Ba2BiTaO6 (R-3), compare: mixture
functional: PBE
volume per atom (PBE): 16.12 Å³ per atom
PBE formation energy: -2.534 eV per atom

MoTcFeB2 (Cmmm)
functional: r²SCAN
cell volume per atom: 10.3 Å³ per atom

LuThNbO6 (Imm2)
functional: r²SCAN
enthalpy of formation: -3.48 eV per atom

Y6Co2Ga (Immm)
functional: r²SCAN
magnetic moment: 0.00 Bohr magnetons per atom

Sc2NiSi2 (Immm)
functional: PBE
cell volume per atom: 16.3 Å³ per atom

LiAsF6 (R-3)
functional: r2SCAN0
magnetic moment: 0.00 Bohr magnetons per atom

K2PdP2 (Cmcm)
functional: r²SCAN
cell volume per atom: 24.6 Å³ per atom
measured: volume = 26.05 Å³/atom (diffraction)

inverse spinel Mg2SnO4 (Imma)
functional: G₀W₀@r2SCAN, before the exciton
calculated G0W0 band gap without excitonic effects: 5.49 eV

LuF3 (R-3)
functional: PBE
cell volume per atom: 21.1 Å³ per atom

RbTlSe2 (I4/mcm), element: Rb
functional: r2SCAN+rVV10, harmonic
lowest zone-centre optical mode frequency calculated with r2SCAN (negative if imaginary): 42 cm^-1
max. phonon frequency at q = 0 (r2SCAN, without NAC): 196 cm^-1
r2SCAN minimum phonon frequency ω_min over cell-doubling modes (< 0 if imaginary): 28 cm^-1
r2SCAN most negative phonon frequency (0 if no imaginary modes): 0 cm^-1
highest frequency in the r²SCAN phonon dispersion: 196 cm^-1
average phonon frequency (r2SCAN): 101 cm^-1

Gd2Zn2O2S3 (I-4m2)
functional: PBE
enthalpy of formation: -2.04 eV per atom

ordered Na0.5Li0.5VCl3 (P312)
functional: r2SCAN+U
enthalpy of formation: -1.77 eV per atom

TlInO2F2 (Fdd2)
functional: r²SCAN
magnetic moment: 0.00 Bohr magnetons per atom

Cs2NaMnCl6 (P4/mmm)
functional: r2SCAN+U+rVV10
magnetic moment: 0.00 Bohr magnetons per atom

MoP4 (C2/m)
functional: r²SCAN
D_calc: 4.47 g/cc
energy relative to competing phases: 63 meV per atom
cohesive energy of the solid: 4.17 eV per atom
DOS(E_F): 0.27 per eV per atom

PdSnF8 (Imm2)
functional: r²SCAN
enthalpy of formation: -1.96 eV per atom